DFT results

## ordered ZnSe0.5S0.5 (P3m1), (4+4) SL
Stillinger-Weber (force field) results
cell volume per atom: 21.3 Å^3/atom

## IrGaSi (P2/c), (2+2) SL
PET-OMAD-S (machine-learned potential) results
cell volume per atom: 15.2 Å^3/atom

## BaSe2Te (P-421m)
DFT-r2SCAN results
cell volume per atom: 30.4 Å^3/atom

## Co4LiGaGe2 (P4/nmm), (2+2) SL
optPBE-vdW results
cell volume per atom: 11.7 Å^3/atom

## ordered Mo0.5W0.5O3 (P3), (1+1) SL
DFT-r2SCAN results
cell volume per atom: 12.1 Å^3/atom

## NbPt2 (Immm)
DFT-PBEsol results
cell volume per atom: 15.5 Å^3/atom
experiment: volume = 15.60 Å³/atom (diffraction)

## CaCdSi2O6 (P4/mmm), (2+2) SL
DFT-PBEsol results
cell volume per atom: 9.1 Å^3/atom

## Mg2Cd2Hg2S4TeSe (Cm), (1+1) SL
PET-OMat-S (machine-learned potential) results
cell volume per atom: 27.6 Å^3/atom

## Fe4Ni2AlGa (P-4m2), (1+1) SL
PET-OMat-S (machine-learned potential) results
cell volume per atom: 11.8 Å^3/atom

## Co2NiPtCu6 (Pm)
DFT-PBEsol results
cell volume per atom: 11.5 Å^3/atom

## Co6Al5Ge (Cmmm)
DFT-PBEsol results
cell volume per atom: 11.4 Å^3/atom

## CdTiAlGa (Pmmm), (3+3) SL
MACE-MPA-0 (machine-learned potential) results
cell volume per atom: 16.9 Å^3/atom

## half-Heusler TmPtSb
DFT-PBEsol results
cell volume per atom: 23.1 Å^3/atom

## SiGeSe2S2 (P21), (2+2) SL
rVV10 results
cell volume per atom: 25.8 Å^3/atom

## body-centered cubic silver
DFT-r2SCAN results
remark: doubtful
cell volume per atom: 17.5 Å^3/atom
experiment: Ag (Fm-3m): volume = 16.87 Å³/atom (diffraction)

## B2 IrAl (Pm-3m)
MACE-MPA-0 (machine-learned potential) results
cell volume per atom: 13.6 Å^3/atom

## B2 Mo0.5W0.5, (1+1) SL
PET-OMAD-S (machine-learned potential) results
cell volume per atom: 15.5 Å^3/atom

## chalcopyrite CuInS2 (I-42d)
N12 results
cell volume per atom: 20.8 Å^3/atom
experiment: volume = 21.04 Å³/atom (diffraction)

## MgGeSbAs (P-4), (2+2) SL
PET-MAD-S 1.6 (machine-learned potential) results
cell volume per atom: 27.9 Å^3/atom

## Cu4Ge2Se3S3 (Pmm2), (1+1) SL
DFT-PBEsol results
cell volume per atom: 19.5 Å^3/atom

## Zr2CoNiGe2 (Pmc21), 1 + 1 superlattice
DFT-HSE06 results
cell volume per atom: 15.3 Å^3/atom

## W2IrPt (P2/m), (2+2) SL
DFT-PBEsol results
cell volume per atom: 14.9 Å^3/atom

## cubic lanthanum aluminate (Pm-3m)
DFT-PBEsol results
cell volume per atom: 10.7 Å^3/atom
experiment: volume = 11.11 Å³/atom (diffraction)

## MnP-type iridium monosilicide
DFT-r2SCAN results
cell volume per atom: 14.1 Å^3/atom
experiment: volume = 13.99 Å³/atom (diffraction)